Calculated properties

Compound	Space group	System	Functional	Remark	Result	lab value
C<sub>3</sub>H<sub>12</sub>GaN	R3m, rhombohedral	under 6 GPa	HSE06+D3	-	unit-cell edge length a 8.346 Å; length of lattice vector c 5.997 Å; calculated density 1.816 g/cm^3; mean distance to the closest neighbouring atom 1.215 Å; shortest H–neighbor distance in the first coordination shell 1.087 Å; longest H–X distance (X = first-shell neighbor) 1.538 Å	C3H12GaN (R3m) at ambient pressure: a = 9.297, c = 6.665 Å (150 K, diffraction)
BiNbSc	I4/mmm, tetragonal	-	PET-OMAD-S (machine-learned potential)	-	bulk modulus 94 GPa	-
ZnNaCs<sub>2</sub>F<sub>6</sub>	Fm-3m, cubic	-	WC	-	atomic volume 16.4 Å³/atom	-
Li<sub>3</sub>NaK<sub>8</sub>Sb<sub>4</sub>	Imm2, orthorhombic	-	WC	doubtful: it includes the strain energy of another functional's geometry	formation energy -0.52 eV atom⁻¹	-
Rb2KAu3Bi2	R-3m	+4.5% shear strain between [0001] and [11-20]	WC	-	orientationally averaged effective hole mass (harmonic average) 0.353 m0	-
HfIrAu	Cmcm	-	r2SCAN	-	formation energy -0.66 eV atom⁻¹	-
NiCoSi<sub>2</sub>	Pmn2<sub>1</sub>, orthorhombic	-	PBEsol	-	atomic volume 11.6 Å³/atom	-
IrCo4Ni2	R3m	-	MACE-MPA-0 (machine-learned potential)	-	atomic volume 11.7 Å³/atom	-
Zn<sub>3</sub>Pb<sub>3</sub>S<sub>2</sub>Se<sub>4</sub>	P3m1, trigonal	with the lattice vectors of Hg<sub>3</sub>Zn<sub>3</sub>S<sub>2</sub>Se<sub>4</sub>	SCAN0	-	theoretical minimum direct band gap 2.244 eV	-
SrMg4O5	C2/m	+4.5% biaxial strain in the (001) plane	r2SCAN	doubtful	strain energy 27.30 meV per atom	-
MgHg2ZnTe4	P3m1	-	TPSS	-	theoretical electronic band gap 0.32 eV	-
InAg<sub>2</sub>LaO<sub>2</sub>Se<sub>2</sub>	P4mm, tetragonal	-	rVV10	-	theoretical electronic band gap 0.00 eV	-
Co<sub>3</sub>VSe<sub>6</sub>	R-3, rhombohedral	-	SevenNet-0 (machine-learned potential)	without LO-TO splitting	highest optical phonon frequency at Γ 220 cm^-1	-
Pb<sub>4</sub>Cd<sub>2</sub>Se<sub>3</sub>S<sub>3</sub>	P1, triclinic	-	rMS-RPBEl	-	theoretical minimum direct band gap 1.404 eV	-
Cd2ZnS3	P3m1	-	revPBE0	-	theoretical electronic band gap 3.13 eV	-
Sn<sub>4</sub>Ge<sub>10</sub>SiC	P1, triclinic	-	PBEsol	doubtful: it includes the strain energy of another functional's geometry	formation energy 0.18 eV atom⁻¹	-
Cr<sub>2</sub>CaO<sub>5</sub>	P2<sub>1</sub>/m, monoclinic	-	PBEsol	not the ground state	calculated density 3.887 g/cm^3; mean distance to the closest neighbouring atom 1.835 Å; unit-cell edge length a 4.766 Å; length of lattice vector b 3.554 Å; length of lattice vector c 11.30 Å; angle β between the conventional lattice vectors a and c 90.29 deg	-
HfPt2S2Se4	P3m1	at 1 GPa	HSE06+D3	-	theoretical electronic band gap 0.49 eV	-
ZrMgSe<sub>2</sub>	P6<sub>3</sub>/mmc, hexagonal	-	MACE-MPA-0+D3(BJ) (machine-learned potential)	-	VRH shear modulus G 52.98 GPa; isotropic Young's modulus in the Voigt–Reuss–Hill (VRH) scheme 135.5 GPa; C11 147.6 GPa; C12 59.91 GPa; C13 80.89 GPa; C33 198.3 GPa	-
Zn2Al2N2SO	Pm	-	vdW-DF-C09	-	CBM effective mass 0.24 m0	-
NiMo<sub>2</sub>	I4/mcm, tetragonal	(001) biaxial strain, ε<sub>∥</sub> = +1.6%, ε<sub>⊥</sub> = 0	PET-OMAD-S (machine-learned potential)	-	strain energy 12.12 meV per atom; average in-plane stress (tensile positive) 8.503 GPa	-
VNb<sub>4</sub>TaC<sub>3</sub>	Cm, monoclinic	-	HSE06	doubtful: it includes the strain energy of another functional's geometry	formation energy -0.65 eV atom⁻¹	-
ordered Hf<sub>0.5</sub>Ti<sub>0.5</sub>O<sub>2</sub>	P4/nmm, tetragonal	with the lattice vectors of HfZrO<sub>4</sub>	HLE17	-	theoretical electronic band gap 1.40 eV	Hf0.5Ti0.5O2 (orthorhombic, Pbcn): optical gap = 3.42 eV (nanostructure, nanocrystalline sputtered film, allowed indirect transition, optical transmission)
MnK<sub>3</sub>Cl<sub>5</sub>	I4/mcm, tetragonal	FM ordering	HISS	-	magnetic moment 0.56 Bohr magnetons per atom	-
CaPbMo2O8	I-4	-	vdW-DF-C09	-	theoretical minimum direct band gap 2.993 eV	-
Al<sub>2</sub>Au<sub>2</sub>Cd<sub>2</sub>Sr	R-3m, rhombohedral	-	TPSS	-	atomic volume 22.4 Å³/atom	-
cobalt(III) chloride	P-31m, trigonal	-	MS2	doubtful: it includes the strain energy of another functional's geometry	energy difference ΔE with respect to the C2/m phase 1.76 meV per atom	-
Cr<sub>2</sub>Mo<sub>3</sub>	P4/mmm, tetragonal	uniaxially strained by +1.2% along [001]	r2SCAN	-	density of states within about 0.2 eV of the Fermi energy 0.575 states/eV per atom; strain energy 2.431 meV per atom; uniaxial normal stress (compression negative) 4.551 GPa	-
SnHgCuAgTe<sub>4</sub>	I-4, tetragonal	uniaxially strained by -1.5% along [100]	BEEF-vdW	-	atomic volume 34.0 Å³/atom	-
Li4MnVP3O12	P1	-	PBEsol+SOC	-	largest atomic spin magnetic moment 4.480 Bohr magnetons; magnitude of the largest atomic orbital magnetic moment 0.121 Bohr magnetons	-
MgAu<sub>3</sub>Mn	P2<sub>1</sub>/m, monoclinic	with the lattice vectors of MnAu<sub>3</sub>Al	r2SCAN	-	magnetic moment 0.85 Bohr magnetons per atom	-
Ag<sub>3</sub>Rb<sub>2</sub>CsAs<sub>2</sub>	R-3m, rhombohedral	-	PET-MAD-S 1.6 (machine-learned potential)	-	lowest Γ-point phonon frequency excluding acoustic modes (imaginary reported as negative) 48.05 cm^-1	-